SevenNet-l3i5 (machine-learned potential) predicts that LuScSi2O7 (space group C2) has a VRH shear modulus G of 67.54 GPa and an E_Hill of 176.6 GPa. MACE-MPA-0 (machine-learned potential) predicts that ZrHf3Si4 (space group Cmc21) has a mean atomic volume of 17.2 A^3/atom. Experimentally, LuIn3 (Pm-3m) has a volume of 23.59 Å³/atom (diffraction). PET-MAD-S 1.6 (machine-learned potential) predicts that LuIn3 (space group Pm-3m) has a mean atomic volume of 23.4 A^3/atom. r²SCAN predicts that Ti8Al4CN3 (space group P-3m1) (-2% biaxial strain in the (0001) plane) has a lattice constant a of 2.941 Å, a c of 27.58 Å, a theoretical density of 4.381 g/cc, an average nearest-neighbor distance ⟨dNN⟩ of 2.257 Å, a shortest center-to-vertex distance in the C coordination polyhedron of 2.071 Å and a longest C bond length in the first coordination shell of 2.071 Å. PW91 gives InAlP2 (space group P-4m2) a lowest zone-centre optic mode frequency (negative when imaginary) of 100.4 cm⁻¹. PET-OMAD-S (machine-learned potential) predicts that W3Nb2 (space group Fmmm) has a mean atomic volume of 16.4 A^3/atom. PBE predicts that La2SSe2 (space group P-6m2) has a mh* (harmonic average over directions) of 0.447 m_e, a VRH shear modulus G of 10.48 GPa, an E_Hill of 29.28 GPa, a second-order elastic constant C11 of 72.46 GPa and a second-order elastic constant C12 of 62.38 GPa. vdW-DF-cx predicts that Hf2ZrS6 (space group R-3) (+1% biaxial strain in the (0001) plane) has a theoretical bandgap energy of 0.72 eV. LDA predicts that WMo3N4 (space group P-3m1) has an E_f of -0.78 eV atom⁻¹. In experiments on NiWO4 (P2/c), the optical gap is 3.0 eV (from a Tauc plot that assumes an indirect gap, at room temperature, by optical absorption, on a platelet of compacted powder). r²SCAN gives monoclinic NiWO4 (spins ferromagnetic) a theoretical bandgap energy of 1.66 eV. PBE gives MgZnO2 (space group Cm) (Cm order) a mean atomic volume of 12.3 A^3/atom. r2SCAN+D3(BJ) gives SrCaBr4 (space group P4/nmm) a CBM effective mass of 0.37 m_e. PBE gives NaLi3C2O6 (space group C2/m) (at 8 GPa) a mh* (harmonic average over directions) of 2.050 m_e. PBE0@PBE predicts that Sr2HfSnO6 (space group P4/mmm) (at 6 GPa) has a theoretical direct band gap of 6.665 eV. PBE gives PrPd2Sb2 (space group I4/mmm) (on the lattice of PrNi2Sb2) (remark: doubtful) a near-Fermi-level density of states (DOS, window half-width ≈ 0.2 eV) of 1.765 states/eV per atom. PBEsol predicts that A15 V3As (+0.5% biaxial strain in the (110) plane) has an energy difference ΔE with respect to the unstrained lattice of 0.653 meV per atom and an average in-plane normal stress (+ tensile, − compressive) of 1.869 GPa.